Computed values

MgY2NiAg (Cmmm, no. 65) / DFT-PBEsol / lattice constant a 10.68 Å / lattice constant b 11.15 Å / lattice constant c 3.611 Å / density 5.692 g/cm³ / mean distance to the nearest neighbour 2.785 Å / mean distance from Ag to its 9 nearest neighbours 3.023 Å
cubic SrF2 (Fm-3m) / DFT-r2SCAN / lattice constant a 5.797 Å / density 4.283 g/cm³ / mean distance to the nearest neighbour 2.510 Å / shortest distance between two atoms 2.510 Å [measured: a = 5.8 Å (300 K), density = 4.24 g/cm³ (293 K)]
antimony(III) selenide (Sb2Se3) (Pnma, no. 62) / PBE+D3(BJ) / lattice constant a 11.69 Å / lattice constant b 3.989 Å / lattice constant c 11.33 Å [measured: a = 11.781, b = 3.977, c = 11.631 Å (powder X-ray diffraction, on the paper's own axes)]
CaPd5 (P6/mmm) / DFT-PBE / lattice constant a 5.344 Å / lattice constant c 4.463 Å / density 8.609 g/cm³ / mean distance to the nearest neighbour 2.754 Å / mean distance from Pd to its 6 nearest neighbours 2.696 Å [measured: a = 5.147, c = 4.224 Å (diffraction)]
Co4HfZrSi4 (C2/m) / DFT-PBE / lattice constant a 10.33 Å / lattice constant b 3.735 Å / lattice constant c 7.471 Å / density 7.632 g/cm³ / mean distance to the nearest neighbour 2.367 Å / β of the conventional cell 111.2 °
Cd2HgSeTe2 (P3m1, no. 156) / DFT-PBEsol / lattice constant a 4.507 Å / lattice constant c 11.03 Å / density 6.499 g/cm³ / mean distance to the nearest neighbour 2.733 Å / shortest distance between two atoms 2.665 Å
TaNbCN (P3m1, no. 156), substitutional boron impurity at the carbon site (BC), site fraction 1/9 / DFT-PBEsol / lattice constant a 2.983 Å / lattice constant c 5.709 Å / mean distance from the doped site to its 6 nearest neighbours 2.250 Å / change in volume per atom 0.605 %
half-Heusler ThPtSn, substitutional hafnium impurity at the thorium site (HfTh), site fraction 1/8 / DFT-r2SCAN / lattice constant a 6.745 Å / mean distance from the doped site to its 4 nearest neighbours 2.752 Å / change in volume per atom -2.265 %
In3Al4P4As3 (Cm, no. 8) / DFT-PBE / lattice constant a 7.079 Å / lattice constant b 4.086 Å / lattice constant c 23.59 Å
Pt4Si3Ge (Pm), Bi substituting for Si (site 3 of 3), under -3% of biaxial strain in the (001) plane (on the ordered crystal's own axes), 8.33% Bi / DFT-PBE / lattice constant a 5.538 Å / lattice constant b 3.539 Å / lattice constant c 6.485 Å / mean distance from the doped site to its 8 nearest neighbours 2.870 Å / change in volume per atom 3.770 %
titania (TiO2) (Imma, no. 74), substitutional nitrogen impurity at the oxygen site (NO) (site 1 of 2), +3% equibiaxial strain parallel to (100), N doping level 12.5% / DFT-PBEsol / lattice constant a 3.727 Å / lattice constant b 3.886 Å / lattice constant c 9.839 Å / mean distance from the doped site to its 3 nearest neighbours 2.001 Å / change in volume per atom 1.434 %
ordered W0.6Mo0.4Si2 (C2/m, no. 12), substitutional aluminum impurity at the silicon site (AlSi) (site 3 of 5), x_Al = 5% / DFT-PBEsol / lattice constant a 8.487 Å / lattice constant b 3.199 Å / lattice constant c 15.02 Å / mean distance from the doped site to its 10 nearest neighbours 2.630 Å / change in volume per atom 0.528 %